crystal  space group  case  method  computed bandgap [eV]  measured
Ag1 Br6 Fr2 Lu1  Fm-3m  -  HSE06  4.28  -
Mg3 Se2 Te2 Zn1  R3m  -  HSE06  2.23  -
Cd1 Mg2 Te5 Zn2  I-4m2  -  HSE06  2.27  -
Ag2GaBSe2S2  C2  -  HSE06  2.31  -
Hf3N4  R-3m  -  GW (G₀W₀@HSE06)  1.81  Hf3N4 (I-43d): band gap 1.8 eV (at an unstated temperature, by x-ray absorption and emission)
B1 Bi1 S4 Sr1  C2/m  -  DD-r2SCANH  2.94  -
Be1 Cd3 O4  I-42m  lattice parameters set to BeZn<sub>3</sub>O<sub>4</sub> values  HSE06  1.76  -
Al1 Pd2 Y1  P6<sub>3</sub>/mmc  -  HSE03  0.00  -